DFT results

Q: What does DFT (PBE) give for C2GeSi2Sn (space group P3m1) (under uniaxial strain of +1.6% in the [11-20] direction, other dimensions fixed)?
A: The theoretical VBM–CBM gap is 0.0 eV.

Task: estimate the DFT (PBEsol) result for CdZnO2 (space group P3m1) (at 5 GPa).
Answer: theoretical VBM–CBM gap 0.0 eV

Experiment gives unstrained MgO4W (wolframite, monoclinic, P2/c) a band gap of 4.06 eV.
Task: estimate the r2SCAN meta-GGA result for wolframite-type MgO4W (space group P2/c) (biaxially strained by -3% in the (010) plane, cell otherwise fixed).
Answer: theoretical VBM–CBM gap 3.7 eV

Q: What does DFT (PBE) give for SnGe (space group C2/m) (+1.5% biaxial strain in the (010) plane)?
A: The theoretical VBM–CBM gap is 0.0 eV.

Q: What does DFT (PBEsol) give for Ba2BiSbO6 (space group R-3) (+1.6% biaxial strain in the (10-10) plane)?
A: The theoretical VBM–CBM gap is 1.8 eV.

Q: What does DFT (PBE) give for Be2Cd2SeTe3 (space group R3m)?
A: The theoretical VBM–CBM gap is 0.8 eV.

Task: estimate the DFT (PBEsol) result for Al2InP3 (space group Imm2).
Answer: theoretical VBM–CBM gap 1.4 eV

Task: estimate the HSEsol result for Cd2SeTe (space group P3m1).
Answer: theoretical VBM–CBM gap 0.9 eV

Task: estimate the DFT (PBEsol) result for Nb2O10TaV (space group Pm) (+1% strain applied along the [010] axis).
Answer: theoretical VBM–CBM gap 1.4 eV

Task: estimate the GLLB-SC result for F8Mg3Zn (space group Pmmm).
Answer: theoretical VBM–CBM gap 9.6 eV

Task: estimate the HSE06 hybrid DFT result for PbSnSSe (space group R3m) (+2.25% shear strain between [1-100] and [0001]).
Answer: theoretical VBM–CBM gap 0.4 eV

Q: What does HSE06@PBE give for Cd2HgZnS4 (space group P3m1) (P3m1 order with 30% unlike pairs)?
A: The theoretical VBM–CBM gap is 1.5 eV.

Task: estimate the HSE03 result for Ba3SeTe2 (space group P-6m2) (lattice parameters set to Pb3SeTe2 values).
Answer: theoretical VBM–CBM gap 1.8 eV

Q: What does DFT (PBE) give for Al7CCl12 (space group R-3) (lattice parameters set to Ga7CCl12 values)?
A: The theoretical VBM–CBM gap is 0.0 eV.

Q: What does GW (G₀W₀@PBEsol) give for SeTe3W2 (space group P3m1) (+1.2% (0001) biaxial strain)?
A: The theoretical VBM–CBM gap is 0.8 eV.

Measurements on SnO2 (P42/mnm) find a band gap of 3.54 eV.
Task: estimate the HSE06@PBE result for pyrite-type SnO2 (space group Pa-3).
Answer: theoretical VBM–CBM gap 2.4 eV

Task: estimate the HSE06 hybrid DFT result for LaO8ScTa2 (space group Cm).
Answer: theoretical VBM–CBM gap 4.9 eV

Q: What does revTPSS give for GeHfO4 (space group P-421m)?
A: The theoretical VBM–CBM gap is 2.5 eV.

In the lab, BiI3 (R-3) shows a band gap of 1.67 eV.
Task: estimate the DFT-LDA result for BiI3 (space group P-31m).
Answer: theoretical VBM–CBM gap 2.0 eV

Task: estimate the GFN1-xTB (tight binding) result for C6Zn (space group P6/mmm) (lattice parameters set to AgC6 values).
Answer: theoretical VBM–CBM gap 0.0 eV

Q: What does DFT (PBEsol) give for CuOTl (space group Pmmm)?
A: The theoretical VBM–CBM gap is 0.0 eV.

Task: estimate the PBE0 result for Ag2Cu2O6Te (space group C2/m) (remark: doubtful: the step to a band edge, which was taken from another method's bands, may not hold here).
Answer: theoretical VBM–CBM gap 2.8 eV

Task: estimate the optB88-vdW result for C3PbSi3Sn (space group P3m1) (-1.6% (0001) biaxial strain).
Answer: theoretical VBM–CBM gap 0.0 eV

In the lab, FLi (Fm-3m) shows a band gap of 14.2 eV (single crystal, direct).
Q: What does GW (G₀W₀@PBE) give for FLi?
A: The theoretical VBM–CBM gap is 13.7 eV.